{"formula": "monoclinic TiHfPbCaO6", "sg": "Pm, #6", "case": "at 6 GPa", "xc": "GLLB-SC", "computed Eg^dir [eV]": 4.556}
{"formula": "rhombohedral Na2FBr", "sg": "R-3m, #166", "case": "on the lattice of Na2FCl", "xc": "DFT (r2SCAN)", "mean high-frequency relative permittivity": 2.498}
{"formula": "WMo3S8", "sg": "P-6m2", "xc": "r2SCAN+rVV10", "B0 [GPa]": 58}
{"formula": "Ba2ZrSnO6", "sg": "P4/mmm", "case": "+1% uniaxial strain along [100], other dimensions held", "xc": "WC", "computed Eg^dir [eV]": 2.114, "observed": "unstrained BaZr0.5Sn0.5O3 (alloy, Pm-3m): band gap 4.2 eV (UV-vis diffuse reflectance at room temperature)"}
{"formula": "rhombohedral ordered Mg0.2Zn0.8O", "sg": "R-3m, #166", "case": "-1.5% biaxial strain in the (0001) plane", "xc": "DFT (r2SCAN)", "V/N [Å³/atom]": 9.5}
{"formula": "monoclinic FeRbPBr", "sg": "Cc, #9", "case": "+2% uniaxial strain along [001]", "xc": "DFT (PBEsol)", "remark": "doubtful", "a-axis length [angstrom]": 7.265, "lattice parameter b [angstrom]": 11.77, "c [angstrom]": 5.342, "mass per unit volume [g/cm3]": 3.940, "average nearest-neighbour interatomic distance [angstrom]": 2.487, "shortest Rb–X distance (X in the first shell) [angstrom]": 3.403}
{"formula": "orthorhombic Ga2S2Se", "sg": "Imm2, #44", "case": "+1.2% biaxial strain in the (100) plane", "xc": "PET-MAD-S 1.6 (machine-learned potential)", "V/N [Å³/atom]": 23.4}
{"formula": "rhombohedral InZnAlO4", "sg": "R3m, #160", "xc": "DFT (r2SCAN)", "hole effective mass (harmonic mean over directions) [m₀]": 2.202}
{"formula": "filled skutterudite Ru4LaP12", "case": "-1% biaxial strain in the (001) plane", "xc": "optB88-vdW", "density of states N(E) averaged over approximately EF ± 0.4 eV [states/eV per atom]": 0.183, "strain energy [meV atom⁻¹]": 3.243, "average in-plane stress (tensile positive) [GPa]": -3.345}
{"formula": "tetragonal Cr4BiLiO8", "sg": "I-4m2, #119", "case": "+2.4% uniaxial strain along [100]", "xc": "DFT (PBEsol)", "electron band mass [m₀]": 0.80}
{"formula": "ScInAl2N4", "sg": "P1", "case": "P1 order with 56% unlike pairs", "xc": "DFT (PBE)", "mass per unit volume [g/cm3]": 4.413, "average nearest-neighbour interatomic distance [angstrom]": 1.956, "a-axis length [angstrom]": 6.141, "lattice parameter b [angstrom]": 6.796, "c [angstrom]": 8.385}
{"formula": "CuAu-ordered Al0.5Ga0.5N", "xc": "PET-MAD-S 1.6+D3(BJ) (machine-learned potential)", "lowest optical phonon frequency at Γ (imaginary shown as negative) [cm⁻¹]": 263.9}
{"formula": "tetragonal Gd2CuO4 (gadolinium copper oxide)", "sg": "I4/mmm, #139", "case": "-0.5% uniaxial strain along [110]", "xc": "DFT (PBEsol)", "remark": "doubtful", "density of states N(E) averaged over approximately EF ± 0.2 eV [states/eV per atom]": 0.108, "spin polarisation near the Fermi level [%]": 9.76}
{"formula": "orthorhombic TiWGe2", "sg": "Pmm2, #25", "case": "-0.75% uniaxial strain along [001]", "xc": "DFT (r2SCAN)", "density of states N(E) averaged over approximately EF ± 0.2 eV [states/eV per atom]": 0.387, "mean Fermi velocity ⟨vF⟩ [10⁵ m/s]": 6.274, "strain energy [meV atom⁻¹]": 0.523, "uniaxial stress (tension positive) [GPa]": -1.271}
{"formula": "trigonal Si2SeCTe5", "sg": "P3m1, #156", "case": "at 2 GPa", "xc": "DFT (LDA)", "remark": "doubtful", "density of states N(E) averaged over approximately EF ± 0.2 eV [states/eV per atom]": 0.163}
{"formula": "TaVO5", "sg": "P2/m", "xc": "GLLB-SC", "computed VBM–CBM gap [eV]": 1.53}